DFT results

formula; space group; system; theory; cell volume per atom [Å³ per atom]; measured
tetragonal BiCuI4; P4_122, No. 91; -; r²SCAN; 38.6; -
In2Te2Se; R-3m; -; r²SCAN; 30.6; -
Ho3Ac(OH)12; Cm; -; r²SCAN; 9.1; -
TiO2; P-1; -; r²SCAN; 11.5; TiO2 (P42/mnm): volume = 10.38 Å³/atom (diffraction)
RhIrCu2B2; Cc; -; r²SCAN; 11.5; -
Cu2AlSi2As3Se2; Imm2; -; HSE; 21.3; -
LiBaGa2AlN4; P42/m; -; r2SCAN+rVV10; 12.5; -
monoclinic MgGa3Sb8O16N; P2, No. 3; -; r2SCAN+rVV10; 13.9; -
monoclinic CsBa2AgHg2Te2Se2F2; Cm, No. 8; -; r²SCAN; 29.6; -
tetragonal La2AlO4; I4/mmm, No. 139; -; r²SCAN; 12.8; -
triclinic Pd15As2; P-1, No. 2; spin polarization neglected; r²SCAN; 15.3; -
tetragonal Sc2ReSi2; P4/mbm, No. 127; -; r²SCAN; 16.5; -
orthorhombic AgAu2TaTe4; Pma2, No. 28; -; r2SCAN+rVV10; 30.7; -
CsCl-type RhGa; -; -; r²SCAN; 13.5; volume = 13.55 Å³/atom (diffraction)
orthorhombic lanthanum oxide fluoride; Pnma, No. 62; -; r²SCAN; 14.8; LaOF (R-3m): volume = 15.96 Å³/atom (diffraction)
rocksalt strontium monotelluride; Fm-3m, No. 225; -; r2SCAN+rVV10; 37.0; -
hexagonal Ag3HgAl2; P-6m2, No. 187; -; r²SCAN; 17.5; -
hexagonal ThPt3Be2; P6/mmm, No. 191; -; r²SCAN; 15.5; -
trigonal Zr5InB8Sb; P3m1, No. 156; -; r2SCAN+rVV10; 12.9; -
monoclinic Hf2CI2; C2/m, No. 12; spin polarization neglected; r2SCAN+rVV10; 23.7; -
tetragonal Ti4O4N; I4/m, No. 87; -; r²SCAN; 10.1; -
rhombohedral MgHf2WC4; R3m, No. 160; -; r²SCAN; 11.8; -
tetragonal ZnGaAlGeP4; I-4, No. 82; -; r2SCAN+rVV10; 20.0; -
cubic Zn26ZrSe27; F-43m, No. 216; -; r2SCAN+rVV10; 22.8; -
cubic WCo6Ga; Fm-3m, No. 225; -; r²SCAN; 11.5; -
tetragonal TaW2B2; P4/mbm, No. 127; -; r²SCAN; 11.8; -
tetragonal BaZn2As2; -; -; r2SCANh; 23.1; BaZn2As2 (Pnma): volume = 23.19 Å³/atom (diffraction)
cubic LiLaCuAl; F-43m, No. 216; -; r²SCAN; 19.4; -
trigonal SnSbTeSeI; P321, No. 150; -; r2SCAN+rVV10; 33.8; -
monoclinic K7Cu6Au22; C2/m, No. 12; -; r²SCAN; 21.1; -
Mg2BeGa4Al2Te12; C2; -; r²SCAN; 31.4; -
monoclinic HfGe2O6; C2/c, No. 15; -; r²SCAN; 14.0; -